Calculated properties

formula, symmetry, system, experimental value, theory, remark, calculated electronic band gap [eV]
cadmium zinc oxide CdZn₂O₃, P3m1, -, -, RPBE, -, 0.16
zirconium titanium molybdenum nitride ZrTi₂MoN₄, R3m, at p = 1.5 GPa, -, revPBE, -, 0.00
Cd4SnS3Te2, I4mm, on the lattice of Pb4SnS3Te2, -, HSE, -, 0.00
CsBiF4, R-3m, -, -, LAK, -, 5.25
scandium gallium oxide ScGaO₃, R3c, -, -, HSE, -, 5.25
tantalum(V) oxide, Cmmm, +3% (001) biaxial strain, unstrained Ta2O5 (phase not stated): band gap 3.85 eV (crystalline), HSE06@PBE, -, 3.89
CuAu-ordered GaAlAs₂, -, -1% (001) biaxial strain, -, GW (G0W0@LDA), -, 1.35
full-Heusler VFe₂Sn, -, -, -, r²SCAN, not the ground state; doubtful, 0.00
Pb₂SnS₂Se, Imm2, uniaxial [100] strain of -1%, -, rSCAN, -, 0.00
yttrium scandium gallium nitride YScGaN₃, Cm, +1.5% (001) biaxial strain, -, GGA-PBEsol, -, 0.65
Pb4SSe2Te, Pmm2, -3% biaxial strain in the (001) plane, -, GGA-PBEsol, -, 0.29
hafnium lead oxide HfPbO₄, P-4m2, at p = 5 GPa, -, GW (G0W0@PBE), -, 0.96
intermetallic LaPtSn, P-62m, -, -, GGA-PBE, -, 0.00
monoclinic lithium metaborate, -, "uniaxial strain ∥ [001]: -2.25%, transverse dimensions constant", unstrained LiBO2 (P21/c): optical gap 7.56 eV (vacuum-UV transmission cutoff), revPBE+D3, -, 5.99
tungsten molybdenum nitride WMoN₂, P-3m1, "(0001)-plane biaxial strain: +1%, cell clamped out of plane", -, rSCAN, -, 0.00
aluminium oxide, R3m, uniaxial [11-20] strain of +0.75%, "unstrained Al2O3 (α, R-3c): band gap 8.8 eV (direct)", r²SCAN, -, 4.76
HfSi5C4Ge2, Pmm2, -1.6% biaxial strain in the (100) plane, -, GFN1-xTB (tight binding), -, 0.00
Ru₆GeSi, P4/mmm, -, -, r2SCAN+rVV10, -, 0.00
lead zirconium ruthenium oxide Pb₂ZrRuO₆, P4mm, at p = 8 GPa, -, HSE, -, 0.00
Na2LiF3, P-3m1, -, -, r²SCAN, -, 7.47
Al2Ga4P3As3, P1, -, -, HSEsol, -, 2.00
In3BP2As2, R3m, -, -, GGA-PBE, -, 0.00
palladium diarsenide, I4/mmm, -, -, GGA-PBEsol, -, 0.00
scandium aluminum nitride Sc₄Al₃N₇, C2/m, -, -, GGA-PBEsol, -, 0.30